DFT results

Crystal & Space group & System & Theory & Result & experiment \\
\hline
La2 Li1 Se3 & P-3m1, #164 & - & r2SCAN+rVV10 & elastic shear modulus 24 GPa; Young's modulus (Y) 63 GPa & - \\
cubic lanthanum aluminium oxide & Pm-3m, #221 & neutral point defect $\mathrm{Va_{O}}$ & HSE06 & M$_{tot}$(with vacancy) − M$_{tot}$(pristine) 0.00 Bohr magnetons & - \\
altaite (lead monotelluride) & - & - & HSE06 & calculated electronic band gap 1.2 eV & band gap 0.32 eV (rock salt, 300 K, earlier experiment) \\
Br6 Na3 Sm1 & R3, #146 & - & r2SCAN & calculated density 3.69 g/cm³; ΔE vs. competing phases 7 meV atom⁻¹ & - \\
Ge1 N1 V3 & Cmcm, #63 & neutral point defect $\mathrm{Va_{N}}$, N-rich limit & PBEsol & defect formation enthalpy ΔH$_f$ 3.2 eV & - \\
Ba2Ca2As2O & I4/mmm & - & r2SCAN+rVV10 & magnetic moment 0.0 Bohr magnetons per atom & - \\
Al1 Ca2 Cu1 & Fm-3m, #225 & - & r2SCAN+rVV10 & magnetic moment 0.0 Bohr magnetons per atom & - \\
La36 Mo5 O72 S1 & P-1, #2 & - & r2SCAN & atomic volume 16 Å³ per atom & - \\
Au1 Cu18 P18 Sr17 & C2, #5 & (11-1) surface plane & r2SCAN & surface energy γ 1.0 J m⁻² & - \\
Ni1 O6 Te1 Ti1 & P4$_2$nm, #102 & - & r2SCAN+U, from the elastic constants & polycrystalline longitudinal sound velocity 7.61 km s⁻¹; polycrystalline transverse sound velocity 4.14 km s⁻¹; Debye temperature θ$_D$ calculated from elastic constants 610 K & - \\
Mg7 Tl5 & C2/m, #12 & (311) surface plane & r2SCAN+rVV10 & work function Φ 3.8 eV & - \\
LiH$_9$C$_5$O$_2$ & P2$_1$/c, #14 & - & HSE06 & calculated electronic band gap 7.1 eV & - \\
wurtzite magnesium selenide & - & - & G0W0 from r2SCAN (with r2SCAN's spin-orbit coupling added) & calculated minimum direct band gap (G0W0+SOC) 4.46 eV; calculated G0W0+SOC direct–fundamental gap difference 0.00 eV & - \\
yttrium tritelluride & Cmcm, #63 & - & r2SCAN+D4 & calculated density 6.49 g/cm³; ΔE vs. competing phases -16 meV atom⁻¹; D(E$_F$) 0.20 per eV per atom & - \\
Ce1 Ge2 Ru2 & I4/mmm, #139 & - & r2SCAN & calculated density 8.87 g/cm³; ΔE vs. competing phases -66 meV atom⁻¹; cohesive energy E$_c$ 5.58 eV atom⁻¹; D(E$_F$) 0.58 per eV per atom & - \\
Ge4 O9 Sr1 & P321, #150 & (11-21) surface plane & r2SCAN & surface energy γ 0.9 J m⁻² & - \\
Al1 As1 Ga1 Sb1 & R3m, #160 & point defect $\mathrm{Mg_{i}}$ & the study of a defect (r2SCAN, against HSE06's band edges) & energy of formation of the defect with the Fermi energy at the gap centre, in the growth limit that favours it 0.88 eV; energy to form the interstitial from its elemental reservoir at a mid-gap Fermi level 0.34 eV & - \\
Al4 W11 & P-1, #2 & - & r2SCAN & elastic shear modulus 108 GPa; Young's modulus (Y) 281 GPa & - \\
Al3 Hf2 Ni1 & R-3m, #166 & species: O2 & r2SCAN & energy released on O$_2$ uptake 11.08 eV per molecule; first-step O$_2$ uptake by mass 4.3 % & - \\
12R-plumbous iodide & - & - & HSE06 & calculated minimum direct band gap 2.95 eV; calculated E$_g$ (with SOC) 2.06 eV & PbI2 (P-3m1): band gap 2.32 eV (298 K, direct), band gap 2.55 eV (a direct gap, at about 4 K, from the exciton series) \\
As4 Ni8 Pd3 & Fm-3m, #225 & - & PBEsol & bulk modulus 203 GPa & - \\
Cu2ZnSiTe3S & P1 & (101) surface & r2SCAN & surface energy γ 0.3 J m⁻² & - \\
calcium gallium sulfide & P2$_1$/c, #14 & - & HSE06 & magnetic moment 0.0 Bohr magnetons per atom & - \\
Cu11Ga3 & Amm2 & (071) surface & r2SCAN & surface energy γ 1.3 J m⁻² & - \\